[SCAN0] CsCuCl2 (R-3m): computed energy gap = 5.64 eV
[HISS] intermetallic MgPtNiAl (F-43m, no. 216): computed energy gap = 0.00 eV
[HSEsol+SOC] intermetallic WCrMo (Fmm2, no. 42): computed energy gap = 0.00 eV
[HSE06 hybrid DFT] HgCl2 (P3m1): computed energy gap = 3.30 eV; vs measured: HgCl2 (Pnma): optical gap = 4.45 eV (300 K, optical absorption edge)
[HSE06 hybrid DFT] zirconium ruthenium nitride (ZrRuN) (P4/nmm, no. 129): computed energy gap = 0.00 eV
[DFT (PBEsol)] rubidium platinum selenide (Rb2PtSe2) (Immm, no. 71): computed energy gap = 0.92 eV
[HSE06 hybrid DFT] Li2SrSiTe4 (I-42m, no. 121), biaxial ε_∥ = +2.4%, (001) plane: computed energy gap = 1.35 eV
[SCAN] In2Ga3P2As3 (Imm2), +1% biaxial strain in the (001) plane: computed energy gap = 0.49 eV
[revPBE0] gallium monoxide (Imm2, no. 44), -1% [010] uniaxial strain: computed energy gap = 3.59 eV
[HSE06 hybrid DFT] C15 ZrCo2 (Fd-3m): computed energy gap = 0.00 eV
[vdW-DF-cx] intermetallic Fe2Ni3Ag (P4/mmm, no. 123): computed energy gap = 0.00 eV
[HSE06 hybrid DFT] cesium iodate (R3m, no. 160): computed energy gap = 4.55 eV; vs measured: band gap = 4.2 eV (powder)
[DD-r2SCANH] RbBaSrO6Br (R3m), on the lattice of RbBaSrO6I: computed energy gap = 4.30 eV
[RS-DDH] magnesium germanium nitride (I-42d, no. 122), under 3 GPa pressure: computed energy gap = 4.40 eV; vs measured: MgGeN2 (Pna21): band gap = 4.28 eV (film, optical transmittance)
[HSE06 hybrid DFT] Ag4S3O3 (P1, no. 1), biaxial ε_∥ = -1%, (100) plane: computed energy gap = 0.94 eV
[DFT (PBEsol)] Ta3NbV2N6 (P-6): computed energy gap = 0.00 eV
[HSE06 hybrid DFT] ordered Cd0.5Zn0.5S (R3m, no. 160), [0001]–[11-20] shear strain: +4.5%: computed energy gap = 2.35 eV
[DFT (PBEsol)] Pt2Si2SO5 (Cm, no. 8): computed energy gap = 0.42 eV
[vdW-DF-cx] Tl3La3S3TeSe2 (Cm, no. 8): computed energy gap = 1.72 eV
[HISS] wurtzite gallium nitride: computed energy gap = 4.05 eV; vs measured: band gap = 3.39 eV (bulk)
[HSE06+D3(BJ)] Ag2ZrCl6 (R-3): computed energy gap = 4.06 eV
[rev-vdW-DF2] intermetallic SrCu4In (F-43m, no. 216): computed energy gap = 0.00 eV
[r2SCAN meta-GGA] silica (I4_1/amd, no. 141), in the GeO2 lattice: computed energy gap = 4.53 eV; vs measured: unstrained SiO2 (phase not stated): band gap = 9.0 eV (indirect)
[SOGGA] scheelite calcium tungstate, [001]–[110] shear strain: +2.25%: computed energy gap = 4.01 eV